Computed values

DFT (r2SCAN) run on Ta4CN (C2/m) finished: lattice constant a = 11.16 Å, lattice constant b = 3.099 Å, lattice constant c = 5.368 Å, density = 15.29 g/cm³, mean distance to the nearest neighbour = 2.174 Å, β of the conventional cell = 118.7 °
PBEsol+SOC run on Pt7Ga (Fm-3m) (remark: doubtful: it includes the strain energy of another functional's geometry) finished: formation energy = -0.20 eV per atom
BEEF-vdW run on V2Ru3Zn (P4/mmm) finished: computed band gap = 0.00 eV
rev-vdW-DF2 run on Pb3CdSn2Te6 (Amm2) finished: volume = 34.3 Å³ per atom
mBEEF run on Ni4InGe3 (Im-3m), at the lattice parameters of Ni4AlGe3 finished: magnetic moment = 0.00 μB per atom
DFT (r2SCAN) run on Ga3AlN3Sb (Cm), (001) plane strained biaxially by +2.4% finished: lowest optical phonon at the zone centre (negative if imaginary) = 112.1 cm⁻¹
DFT (PBEsol) run on AuGaSe2 (P-4m2), at the lattice parameters of AgGaSe2 finished: lowest optical phonon at the zone centre (negative if imaginary) = -30.00 cm⁻¹
PBEsol+U run on pyrochlore Lu2V2O7 finished: largest spin moment on one atom = 1.038 μB; vs experiment: ordered moment = 0.95 μB (powder, for V, 5 K, SQUID saturation moment per V)
r²SCAN-L run on CaAg2In (Fm-3m), under 4.5 GPa finished: density of states within about 0.2 eV of the Fermi level = 0.428 states/eV per atom, mean Fermi velocity = 7.981 10⁵ m/s
HSE06+D3(BJ) run on LaYO2BrI (Imm2) finished: bulk modulus = 42 GPa
DFT (r2SCAN) run on ZnC4H4S4 (C2) finished: mean distance from the S site to its first shell of neighbours = 1.684 Å
DFT (PBEsol) run on Y2ScAlN4 (R3m) finished: lowest optical phonon at the zone centre (negative if imaginary) = 117.1 cm⁻¹
DFT (r2SCAN) run on Ru2Ni2GeSi (P4mm) finished: volume = 12.7 Å³ per atom
hybrid DFT (HSE06) run on LiC2O2 (C2/m), +2% biaxial strain in the (010) plane finished: lowest optical phonon at the zone centre (negative if imaginary) = 89.11 cm⁻¹
DFT-LDA run on Ge2SiC (Pmm2) finished: density of states within about 0.2 eV of the Fermi level = 0.225 states/eV per atom, mean Fermi velocity = 9.020 10⁵ m/s
DFT (r2SCAN) run on In4BAs3Sb2 (Cm) (remark: without LO-TO splitting) finished: highest zone-center phonon = 562 cm⁻¹
DFT (PBEsol) run on TaSn (P6/mmm) finished: volume = 22.6 Å³ per atom
DFT (r2SCAN) run on GePbSi2C3Sn (Cm) finished: density of states within about 0.4 eV of the Fermi level = 0.077 states/eV per atom, highest zone-centre vibration of the computed cell = 731.3 cm⁻¹, energy of mixing from GeSi3C3Sn and GePb3C3Sn in the Cm structure = 63.14 meV/atom
HSE12s run on Ti2HfBi (P4/mmm) finished: computed band gap = 0.00 eV
HISS run on MgRh2Al (P4/mmm) finished: elastic constant C13 = 99.10 GPa, elastic constant C33 = 278.6 GPa, elastic constant C44 = 103.0 GPa, Poisson's ratio (Hill average) = 0.249, longitudinal speed of sound in a polycrystal = 6.264 km/s, transverse speed of sound in a polycrystal = 3.623 km/s
PET-OMat-S (machine-learned potential) run on MgTaN2 (R-3m) finished: elastic constant C44 = 115.5 GPa, Poisson's ratio (Hill average) = 0.232, longitudinal speed of sound in a polycrystal = 6.544 km/s, transverse speed of sound in a polycrystal = 3.866 km/s, elastic Debye temperature = 581.2 K
DFT (PBEsol) run on K2NbRuO6 (P4/mmm) (remark: doubtful) finished: volume = 12.0 Å³ per atom
DFT (r2SCAN) run on LiLaTe2 (R-3m) finished: lowest optical phonon at the zone centre (negative if imaginary) = 86.84 cm⁻¹, mean electronic relative permittivity = 7.165, long-wavelength refractive index (mean over directions) = 2.677, birefringence (extraordinary less ordinary index) = -0.181
DFT-LDA run on VNb (P4/nmm) finished: density of states within about 0.2 eV of the Fermi level = 1.457 states/eV per atom, mean Fermi velocity = 3.946 10⁵ m/s